marcasite-type RuSb2 in Pnnm | OFR2 | a 5.953 Å | unit cell dimension b 6.676 Å | cell length c 3.193 Å [measured: a = 5.951, b = 6.674, c = 3.179 Å (diffraction, on the paper's own axes)]
ZnSeO3 in Pbca, #61 | PET-OMat (a learned potential that was trained on PBE), at its own relaxed structure and not DFT's | volume per atom 14.3 Å3/atom [measured: volume 13.40 Å³/atom (diffraction)]
Li2EuGeS4 in I-42m, #121 | r2SCAN+D3 | spin moment per Eu atom 6.86 μB
K3SmGa3B12S12I in P6_322, #182 | DFT (PBE) | formation energy from the elements -0.82 eV atom⁻¹
chalcopyrite ZnSnP2 in I-42d, on the r2SCAN structure | r2SCAN with independent particles and r2SCAN's gap | high-frequency dielectric constant 10.8 [measured: electronic permittivity 8.08 (chalcopyrite, 300 K)]
MoF5 in C2/m, #12 | optB86b-vdW | spin moment per Mo atom 0.43 μB
hcp Er | BEEF-vdW | a 3.574 Å | cell length c 5.558 Å [measured: a = 3.559, c = 5.587 Å (α, hcp)]
La4FeSb2S10 in Pbcm | r2SCANh | formation energy from the elements -1.70 eV atom⁻¹
antifluorite K2Se in Fm-3m, #225, geometry optimized at the r²SCAN+rVV10 level | G0W0@r2SCAN, plus r2SCAN's shift by spin-orbit coupling | computed minimum direct energy gap 4.09 eV
langasite-type Sr3Ga3TaSi2O14 | r2SCANh | computed band gap 5.65 eV
Ti5Si3 in P63/mcm | vdW-DF-cx | formation energy from the elements -0.81 eV atom⁻¹ [measured: formation enthalpy -579 kJ/mol (hexagonal)]
Mn2ZnAs2 in P-3m1, #164 | HSEsol | spin moment per Mn atom 4.18 μB
TiOCl in Pmmn, #59 | r2SCAN0 | elastic modulus C33 13.9 GPa | elastic modulus C44 5.5 GPa | elastic modulus C66 54.8 GPa
Fe2P in P-62m | DFT (PBEsol) | elastic modulus C33 397 GPa | elastic modulus C44 147 GPa | elastic modulus C66 99.6 GPa
CaTi2O4-type MgCr2O4 | BEEF-vdW | spin moment per Cr atom 2.34 μB [measured: MgCr2O4 (I41/amd): ordered moment 1.94 μB (for Cr, neutron diffraction)]
brucite Mg(OH)2 in P-3m1 | rev-vdW-DF2 | computed band gap 4.37 eV